Calculated properties

Compound & Space group & Functional & Remark & Highest Γ-point phonon frequency [1/cm] & measured \\
\hline
CuCd$_6$ & R-3, #148 & DFT-PBEsol & doubtful: it relaxed to a cell whose proportions differ from the given one's by over 8%; without LO-TO splitting & 147 & - \\
Ba2Li6In & P-3m1 & PET-OMat-S (machine-learned potential) & without LO-TO splitting & 293 & - \\
Ga$_2$Ti$_3$ & P4/mbm, #127 & hybrid DFT (HSE06) & without LO-TO splitting & 350 & - \\
InZnCuSe$_3$ & Cm, #8 & DFT (r2SCAN) & without LO-TO splitting & 228 & - \\
C2H3AuClN & P21/m & HSE06+D3(BJ) & without LO-TO splitting & 3149 & - \\
Fe$_2$CoMgB & P4/mmm, #123 & DFT-PBEsol & without LO-TO splitting & 728 & - \\
PbAu$_3$La$_4$ & Pmm2, #25 & hybrid DFT (HSE06) & without LO-TO splitting & 134 & - \\
Tl$_4$F$_3$Br & Pmmm, #47 & vdW-DF-cx & without LO-TO splitting & 201 & - \\
carbon dioxide (CO$_2$) & P4$_2$/mnm, #136 & rVV10 & without LO-TO splitting & 2274 & CO2 (alpha-CO2 (cubic), Pa-3): highest zone-centre phonon = 2344 cm⁻¹ (film, 65 K, infrared transmission spectroscopy) \\
NbZrO$_4$ & R-3m, #166 & SevenNet-l3i5 (machine-learned potential) & without LO-TO splitting & 533 & - \\
NbTaZn$_4$O$_9$ & P3c1, #158 & PET-OMat-S (machine-learned potential) & without LO-TO splitting & 776 & - \\
bromosilane (SiH$_3$Br) & Cmc2$_1$, #36 & HSE06+D3 & without LO-TO splitting & 2290 & - \\
AlVRh$_2$ & Fm-3m, #225 & PET-OMat-S (machine-learned potential) & without LO-TO splitting & 294 & - \\
Rb2Li2ZrTe4 & C222 & DFT (r2SCAN) & without LO-TO splitting & 363 & - \\
Co6Ni2SiGe3 & P3m1 & PET-OMat-S (machine-learned potential) & without LO-TO splitting & 355 & - \\
C28H18N2O2 & P21/c & rVV10 & without LO-TO splitting & 3421 & highest zone-centre phonon = 3376 cm⁻¹ (powder, infrared absorption in KBr) \\